According to PBEsol, the (11-20) surface of Cs2K2HgSb2 (space group R-3m) (15.2 Å film) has an electron affinity of 2.27 eV.

At the HSE06 level, a 2D sheet of Sc2Bi2Sb2Te9 shows an electron affinity of 4.06 eV.

According to optB88-vdW, monoclinic BaAgBiS3(001) surface (space group P21/m) (8.8 Å thick) has an electron affinity of 3.78 eV.

According to r2SCAN, orthorhombic Ga5PSb4(100) surface (space group Imm2) (8.5 Å thick) has an electron affinity of 3.92 eV.

According to HSE06, tetragonal Ca2AsH(100) surface (space group P4/nmm) (6.5 Å thick) has an electron affinity of 1.51 eV.

At the r2SCAN level, trigonal Cd2Hg2SSe3(11-20) surface (space group P3m1) (4.3 Å thick) shows an electron affinity of 3.87 eV.

At the r²SCAN+SOC level, orthorhombic Cd5S3Se2(100) surface (space group Immm) (7.7 Å thick) shows an electron affinity of 4.76 eV.

At the r2SCAN level, monoclinic Si2CGe(100) surface (space group C2) (12.0 Å thick) shows an electron affinity of 4.74 eV.

At the r²SCAN+rVV10 level, the (11-20) surface of RbLiRuF6 (space group P312) (10.6 Å film) shows an electron affinity of 5.95 eV.

In the lab, MoTe2 (P63/mmc) shows an electron affinity of 4.14 eV (film, 5.6 nm, UPS valence edge combined with the Tauc gap). At the HSE06 level, a 2D sheet of hexagonal MoTe2 (space group P-6m2) (2 layers thick) shows an electron affinity of 3.69 eV.

According to rVV10, a sheet of ZrSnS4 (space group P21/m) (2 layers) has an electron affinity of 5.61 eV.

At the r2SCAN level, a 2D sheet of trigonal FePb2C6N6 (space group P-3) (1-layer slab) shows an electron affinity of 0.82 eV.

At the r2SCAN level, tetragonal Ag2CdGeS4(100) surface (space group I-42m) (8.4 Å thick) shows an electron affinity of 5.29 eV.

According to r2SCAN, rhombohedral InSnI3(11-20) surface (space group R-3) (8.0 Å thick) has an electron affinity of 3.43 eV.

According to r2SCAN, a neutral S-site vacancy (V_S) (next to 2 Cu and 2 Zr) in a sheet of Cu2ZrS3 (supercell size: 36 atoms) (remark: doubtful) has an electron affinity of 4.61 eV.

At the HSE06 level, orthorhombic Pb2SeTe(100) surface (space group Pmmn) (13.3 Å thick) shows an electron affinity of 3.74 eV.

According to r²SCAN+SOC, alpha-ThCl4(110) surface (9.1 Å thick) has an electron affinity of 4.36 eV.

According to BEEF-vdW, the (010) surface of Cd4ZnSe2Te3 (space group Imm2) (8.8 Å film) has an electron affinity of 4.29 eV.

At the HSE06 level, a S dopant on a Se site (S_Se) in a sheet of Si2Se (sublattice concentration 1/16) shows an electron affinity of 4.51 eV.

At the HSE12 level, hexagonal CmCl3(10-10) surface (space group P63/m) (6.4 Å thick) shows an electron affinity of 2.90 eV.

At the HSE06 level, the (100) surface of orthorhombic YFeO3 (space group Pnma) (11.1 Å film) (remark: doubtful: the run may have ended in a false, metastable or unconverged electronic or spin state) shows an electron affinity of 4.17 eV.

At the HSE06 level, the (11-20) surface of LiLuSTe (space group P3m1) (8.2 Å film) shows an electron affinity of 2.68 eV.

At the mTASK level, a 2D sheet of monoclinic Pt2SSe2Te (space group P21) (4 layers thick) (remark: doubtful) shows an electron affinity of 5.14 eV.

At the HSE06 level, tetragonal CaNiO3(100) surface (space group I4/mcm) (5.0 Å thick) (remark: doubtful) shows an electron affinity of 5.52 eV.

At the rVV10 level, a 2D sheet of rhombohedral SrI2 (space group R-3m) (3 layers thick) shows an electron affinity of 3.04 eV.

At the HSE06 level, rhombohedral CsHSe(11-20) surface (space group R3m) (11.2 Å thick) shows an electron affinity of 1.27 eV.

At the mBEEF level, monoclinic MgBe2Te3(010) surface (space group Cc) (6.3 Å thick) shows an electron affinity of 3.48 eV.

At the PBEsol level, the (010) surface of K2SrZn2S4 (space group C2/m) (6.0 Å film) shows an electron affinity of 1.05 eV.

According to TM, the (010) surface of Sc2Ga3AlN6 (space group Cmmm) (12.8 Å film) has an electron affinity of 3.22 eV.

According to r²SCAN+D4+SOC, orthorhombic BiF3(001) surface (space group Cmcm) (10.9 Å thick) has an electron affinity of 4.22 eV.

At the HSE06 level, a 2D sheet of 2H-WTe2 (1-layer slab) shows an electron affinity of 3.55 eV.

According to vdW-DF, trigonal Al2BPAs2(11-20) surface (space group P3m1) (3.7 Å thick) has an electron affinity of 4.18 eV.